DFT results

| formula | space group | case | expt. | theory | remark | result |
|---|---|---|---|---|---|---|
| Ga4Se3S | C2/m | sheet, 3 layers | - | DFT (LDA) | doubtful | electron affinity 4.16 eV |
| ZrTi6Ge4 | R-3m, #166 | (0001)-oriented surface, 21.1-Å-thick slab | - | PET-OMat-S (machine-learned potential) | - | surface energy 1.67 J/m2 |
| Mg2HfZn3 | - | (101) film, about 12 Å thick ({310} on the underlying cubic axes) | - | HSE12+SOC | - | calculated band gap 0.00 eV |
| Mo5Al | C2/m, #12 | - | - | DFT (r2SCAN) | - | elastic Debye temperature 464.0 K |
| Au3Ag8 | - | (100) film, about 9 Å thick ({510} on the underlying cubic axes) | - | hybrid DFT (HSE06) | - | density of states within about 0.2 eV of the Fermi level 0.233 states/eV per atom |
| Hf3Zr4N7 | C2/m, #12 | neutral interstitial carbon (C_i), 42-atom supercell, referenced to the pure elements | - | r2SCAN+D3(BJ)-ATM | - | formation energy 3.94 eV |
| WSnS2Se2 | P-6m2, #187 | lead incorporated on the tin sublattice (Pb_Sn), 1 out of 4 | - | r2SCAN+D3(BJ) | - | lattice constant a 3.347 Å; lattice constant c 13.32 Å; mean distance from the doped site to its 6 nearest neighbours 2.859 Å; change in volume per atom -0.067 % |
| monoclinic LaNbO4 | - | - | optical gap 4.35 eV (from a fit that allows for excitons, at an unstated temperature, by diffuse reflectance, on a powder) | DSH | - | calculated widest gap near the Fermi level 6.269 eV; calculated gap between filled and empty levels 6.269 eV |
| Ca2LaBiO6 | R-3 | (11-20) surface, 12.0 Å film | - | DFT (r2SCAN) | - | ionization energy 5.76 eV |
| lautite (CuAsS) | Pnma | Mn substituting for Cu, 1 in 8 | - | PBEsol+DMFT | - | largest lasting moment of a d shell in the paramagnet 4.138 μB; largest instantaneous moment of a d shell 4.200 μB |
| Ca2Au3InAl4 | P-4m2 | - | - | DFT (r2SCAN) | - | density of states within about 0.4 eV of the Fermi level 0.376 states/eV per atom |
| MgCdHgTe3 | P-4m2, #115 | manganese incorporated on the cadmium sublattice (Mn_Cd), 1 out of 4 | - | PBEsol+DMFT | - | largest lasting moment of a d shell in the paramagnet 4.815 μB; largest instantaneous moment of a d shell 4.835 μB |
| Sr2Cu2ZnO2Se2 | I4/mmm, #139 | arsenic incorporated on the selenium sublattice (As_Se), 10% As-doped | - | DFT (r2SCAN) | - | lattice constant a 4.052 Å; lattice constant c 18.45 Å; mean distance from the doped site to its 4 nearest neighbours 2.410 Å; change in volume per atom 0.142 % |
| Cd2HgTe3 | Cm | Bi substituting for Hg (site 1 of 2), 1 in 6 | - | HLE17 | - | calculated widest gap near the Fermi level 0.951 eV; calculated gap between filled and empty levels 0.000 eV |
| NbW3 | P42/mmc, #131 | - | - | HSEsol | - | density of states within about 0.4 eV of the Fermi level 0.527 states/eV per atom |
| ZrTi7C4 | Pm, #6 | neutral vacant carbon site (Va_C) (site 1 of 3), 36-atom host supercell | - | r2SCAN+SOC | - | density of states within about 0.4 eV of the Fermi level 0.685 states/eV per atom |